PET-OMat-S (machine-learned potential) predicts that rhombohedral GeTe (+0.8% biaxial strain parallel to (11-20)) has a lowest optical phonon at the zone centre (negative if imaginary) of 98.59 cm⁻¹.
PBE gives KLaZr2O6 (space group Amm2) (on the lattice of KLaTi2O6) a computed smallest direct gap of 3.381 eV.
PBEsol predicts that wolframite NiWO₄ has a lattice constant a of 4.532 Å, a lattice constant b of 5.625 Å, a lattice constant c of 4.907 Å, a density of 8.137 g/cm³, a mean distance to the nearest neighbour of 1.885 Å and a β of the conventional cell of 90.05 °. In experiments on NiWO4 (P2/c), a = 4.599, b = 5.664, c = 4.91 Å (powder X-ray diffraction, on the paper's own axes).
PBEsol predicts that wurtzite CdSe (space group P63mc) has a bulk modulus of 52 GPa. Experiment gives it a bulk modulus of 53 GPa (wurtzite).
CHGNet 0.3.0 (machine-learned potential) predicts that β-TaNO (space group P2₁/c, #14) (uniaxial [001] strain of -1.2%) has an energy relative to the unstrained cell of 1.074 meV/atom and a uniaxial stress, positive in tension of -2.734 GPa.
PBE predicts that a sheet of Zr2WTiSe8 has a computed band gap of 0.0 eV.
PET-OMat-S (machine-learned potential) gives FePtNi2 (space group Pmmm) (+1.2% biaxial strain in the (001) plane) an energy relative to the unstrained cell of 3.497 meV/atom and a mean in-plane stress, positive in tension of 3.719 GPa.
PBE gives Ti₂W₂Co₅Ni (space group P4/mmm, #123) a volume of 13 Å³ per atom.
PBEsol gives YTiGe (space group P4/nmm, #129) (under biaxial strain of +2.4% in the (001) plane, other dimensions fixed) a density of states within about 0.2 eV of the Fermi level of 1.059 states/eV per atom, an energy relative to the unstrained cell of 14.56 meV/atom and a mean in-plane stress, positive in tension of 5.012 GPa.
PBEsol gives CuCoNi2Al4 (space group Pmmm) (+1% uniaxial strain along [010]) a longest distance from Cu to its first shell of neighbours of 2.525 Å and a mean transverse strain of -0.380 %.
PBE gives NaLiNbO₂ (space group Cm, #8) a density of states within about 0.4 eV of the Fermi level of 0.316 states/eV per atom.
PBE gives CuSnP₂ (space group I-42d, #122) a bulk modulus of 71 GPa.